Simulation summary

* YNiB2 [Amm2], +2.25% uniaxial strain along [100], other dimensions held: CHGNet 0.3.0 (machine-learned potential) elastic strain energy 3.604 meV per atom, uniaxial stress (+ tensile, − compressive) 3.676 GPa
* W₄AlB [I422]: r2SCAN mass density 15.60 g/cc, mean nearest-neighbour (NN) spacing 2.465 Å, average nearest-neighbor distance around B (CN = 10) 2.480 Å, average nearest-neighbor distance around Al (CN = 10) 2.480 Å
* MgCdSn₂P₂As₂ [P1], +3% strain applied along the [100] axis: HSEsol calculated smallest direct gap 1.155 eV, elastic strain energy 3.867 meV per atom, uniaxial stress (+ tensile, − compressive) 1.655 GPa
* TiSi [P4/mmm]: LDA (remark: doubtful) average DOS within approximately ±0.2 eV of the Fermi level 0.512 states/eV per atom
* Ag₂GaAlO₄ [Pnnm]: PBEsol atomic volume 11.4 A^3/atom
* tiemannite (mercury(II) selenide): PET-OMat-S (machine-learned potential) (remark: without LO-TO splitting) highest-frequency Γ mode without LO–TO splitting 114 cm^-1 [observed: highest zone-centre phonon 132 cm⁻¹ (far-infrared reflectivity)]
* Nb5WC3 [P3m1]: HSE06 formation energy per atom -0.57 eV atom⁻¹
* Li₂CdSiSe₄ [I4̄]: PBEsol elastic Debye temperature θD 213.2 K